Computed values

compound, symmetry, case, experiment, theory, result
Al3GaN4, "Pm, No. 6", (001)-plane biaxial strain: +1.5%, "Al0.75Ga0.25N (alloy, wurtzite, P63mc): band gap = 5.25 eV (film, 300 K, deep-UV photoluminescence)", PW91, calculated E_gap 3.47 eV
B2 AlIr, "Pm-3m, No. 221", -, -, rev-vdW-DF2, bulk modulus B0 239 GPa
Al3Cu, "Cmmm, No. 65", -, -, DFT (PBE), E_form -0.06 eV per atom
Ag3Ta, "Pm-3m, No. 221", at the lattice parameters of TaRu3, -, PBE+SOC, DOS near EF (about ±0.2 eV) 1.521 states/eV per atom; average electron speed at the Fermi level 1.930 10⁵ m/s
lanthanum scandium oxide, "R-3c, No. 167", -, "LaScO3 (Pnma): refractive index = 2.15 (film, ellipsometry at 400 nm)", DFT (PBEsol), wavenumber of the lowest-lying optical phonon at the Brillouin zone centre (negative if imaginary) -65.03 cm-1; ε∞ (isotropic average) 5.122; isotropically averaged refractive index n(λ → ∞) 2.263; optical birefringence (extraordinary minus ordinary) -0.108
BAlN2, "P-6m2, No. 187", -, -, DFT (PBE), mean atomic volume 10.2 A^3/atom
NbZrSr2O6, "P4/mmm, No. 123", -, -, WC, electronic DOS g(EF) 0.246 states/eV per atom
NiCo2Fe, "Pmmm, No. 47", -, -, PET-OMat-S (machine-learned potential), mean atomic volume 11.0 A^3/atom
InCdNb6, "Pm-3, No. 200", -, -, DFT (PBEsol), cell parameter a 5.240 Å; theoretical density 9.055 g cm⁻³; mean distance to the closest neighbouring atom 2.687 Å
gallium monoarsenide, "I4mm, No. 107", at 1.5 GPa, -, rVV10, electronic DOS g(EF) 0.470 states/eV per atom; average electron speed at the Fermi level 7.775 10⁵ m/s
Zn2CdS3, "I-4m2, No. 119", (001)-plane biaxial strain: -1%, -, DFT (PBE), mean atomic volume 21.9 A^3/atom
MoWS4, "P-6m2, No. 187", (0001)-plane biaxial strain: +1.2%, "unstrained MoWS4 (alloy, P63/mmc): band gap = 1.4 eV (photoluminescence at ambient conditions)", GW (G0W0@LDA), calculated E_gap 1.20 eV